Computed values

Compound	Space group	System	experimental value	Functional	Remark	Result
SnAsS$_{3}$	R$\bar{3}$	-	-	DFT-PBEsol	-	electron effective mass m* 0.44 m₀
CaZn$_{3}$SeTe$_{3}$	R3m	biaxial ε$_{∥}$ = +0.8%, (0001) plane	-	DFT-PBEsol	without LO-TO splitting	highest Γ-point phonon frequency 227 cm^-1
YZrSn	P4/nmm	-	-	WC	doubtful: it includes the strain energy of another functional's geometry	E$_{form}$ -0.68 eV atom⁻¹
CaSiF6	Fm-3m	-	-	DFT-PBEsol	-	relative permittivity ε$_{r}$ (electronic contribution, averaged over directions) 1.849; direction-averaged n(0) 1.360; birefringence n$_{∥}$ − n$_{⊥}$ relative to the optic axis 0.000
Ti$_{4}$ZnC$_{2}$Sb	P$\bar{6}$m2	-	-	LAK	-	density of states N(E) averaged over approximately E$_{F}$ ± 0.2 eV 0.456 states/eV per atom
Cs$_{2}$CoF$_{6}$ (cesium hexafluorocobaltate(IV))	Fm$\bar{3}$m	-	-	WC	-	net magnetization 0.11 μB per atom
GaAlNAs	Cc	on the lattice of GaAlNP	-	mBJ	-	calculated bandgap energy 2.05 eV
Cs$_{2}$MgC$_{2}$O$_{6}$	R$\bar{3}$m	-	-	DFT-PBEsol	doubtful: it relaxed to a cell whose proportions differ from the given one's by over 8%	ε$_{s}$ 6.4
SnSiO4	P2/c	-	-	DFT-PBEsol	without LO-TO splitting	highest Γ-point phonon frequency 826 cm^-1
MoNiAl$_{2}$	P4/mmm	-	-	SevenNet-l3i5 (machine-learned potential)	doubtful: it relaxed to a cell whose proportions differ from the given one's by over 8%	lowest optical phonon frequency at Γ (imaginary shown as negative) 139.1 cm^-1
SrGaSi	P$\bar{6}$m2	-	-	WC	-	in-plane ρλ product 15.63 10⁻¹⁶ Ω m²; (ρλ)_c 32.97 10⁻¹⁶ Ω m²
IBr (iodine monobromide)	P2$_{1}$/c	-	-	DD-PBE0	-	calculated bandgap energy 1.95 eV
ordered Zn$_{0.75}$Hg$_{0.25}$Te	R3m	-	-	r2SCAN+rVV10	-	calculated bandgap energy 0.77 eV
DyGeTe$_{3}$	P$\bar{3}$1m	-	-	rVV10	-	E$_{form}$ -0.68 eV atom⁻¹
Ta	Im-3m	-1.2% uniaxial strain along [111]	unstrained Ta (Im-3m): resistivity = 13.1 μΩ cm (polycrystal, 293 K, handbook value), electron–phonon coupling constant = 0.7 (tunnelling); unstrained Ta (bcc, Im-3m): resistivity = 12.5 μΩ cm (298 K)	DFT-PBEsol	-	basal-plane ρ$_{e}$-ph at 300 K 12.64 micro-ohm cm; c-axis resistivity due to electron-phonon scattering at 300 K 12.53 micro-ohm cm; EPC constant λ 0.958; electronic mean free path ℓ at 300 K 3.633 nm
H$_{2}$BiSbS$_{4}$	Cm	-	-	vdW-DF3-opt1	-	E$_{form}$ -0.30 eV atom⁻¹
Ba2AlTaO6	Fm-3m	-	-	DFT-HSE06	-	calculated bandgap energy 5.19 eV
ReFePt	P3m1	-	-	HLE17	not the ground state	net magnetization 0.79 μB per atom
Y$_{2}$SbTe	P4/mmm	-	-	DFT-PBEsol	-	lowest optical phonon frequency at Γ (imaginary shown as negative) 54.88 cm^-1; basal-plane ρ$_{e}$-ph at 300 K 23.42 micro-ohm cm; c-axis resistivity due to electron-phonon scattering at 300 K 20.78 micro-ohm cm; EPC constant λ 0.306; electronic mean free path ℓ at 300 K 8.836 nm
gamma-copper(I) bromide	F$\bar{4}$3m	at 1 gigapascals	CuBr (F-43m) at ambient pressure: volume = 23.03 Å³/atom (diffraction)	DFT-PBEsol	-	atomic volume 21.5 A^3/atom
CdGaSbS	R3m	biaxial ε$_{∥}$ = -2.4%, (11$\bar{2}$0) plane	-	PET-MAD-S 1.6 (machine-learned potential)	-	strain energy E$_{s}$ 9.921 meV per atom; direction-averaged in-plane stress σ$_{ip}$ (positive for tension) -2.516 GPa
TiSi	Cmcm	-	TiSi (Pnma): Young's modulus = 214.84 GPa	PET-OMAD-S (machine-learned potential)	-	Hill-averaged shear modulus G$_{H}$ 86.94 GPa; VRH-averaged elastic modulus E 217.0 GPa; Poisson's ratio (Voigt–Reuss–Hill average) 0.248; longitudinal sound velocity v$_{l}$ (polycrystalline) 7.732 km s⁻¹; polycrystalline shear wave velocity 4.475 km s⁻¹; elastic Debye temperature θ$_{D}$ 606.1 K
LuSi$_{2}$NbO$_{8}$	I$\bar{4}$m2	-	-	DFT-PBEsol	doubtful	electron effective mass m* 2.07 m₀
CsCaLaI6	P312	-	-	vdW-DF3-opt1	doubtful: it relaxed to a cell whose proportions differ from the given one's by over 8%	E$_{form}$ -1.90 eV atom⁻¹
C$_{5}$As$_{4}$	R3c	-	-	rVV10	-	C$_{13}$ 5.11 GPa; C$_{33}$ 22.50 GPa; C$_{44}$ 4.98 GPa; Poisson's ratio (Voigt–Reuss–Hill average) 0.368
Ru$_{2}$CuAl$_{3}$	Cmmm	at 5 gigapascals	-	DFT-PBEsol	without LO-TO splitting	highest Γ-point phonon frequency 408 cm^-1
RuCo$_{2}$Al$_{3}$	P4/mmm	-	-	DFT-r2SCAN	-	C$_{33}$ 367.5 GPa; C$_{44}$ 144.4 GPa; Poisson's ratio (Voigt–Reuss–Hill average) 0.230; longitudinal sound velocity v$_{l}$ (polycrystalline) 7.423 km s⁻¹; polycrystalline shear wave velocity 4.397 km s⁻¹; elastic Debye temperature θ$_{D}$ 633.4 K
Zr4Si4Se3S	I4mm	-	-	DFT-PBEsol	-	atomic volume 17.7 A^3/atom
SrMgAl4	P6/mmm	-	-	r2SCAN+SOC	-	atomic volume 22.4 A^3/atom
CaAuH3	R3m	-	-	DFT-HSE06	-	calculated direct gap E$_{g}$,dir 2.761 eV
CaMg$_{5}$Se$_{6}$	C2/m	biaxially strained by +1% in the (100) plane, cell otherwise fixed	-	DFT-PBEsol	-	strain energy E$_{s}$ 1.919 meV per atom; direction-averaged in-plane stress σ$_{ip}$ (positive for tension) 1.428 GPa
BaCdCu	P-6m2	-	-	PET-OMat-S (machine-learned potential)	-	E$_{form}$ -0.15 eV atom⁻¹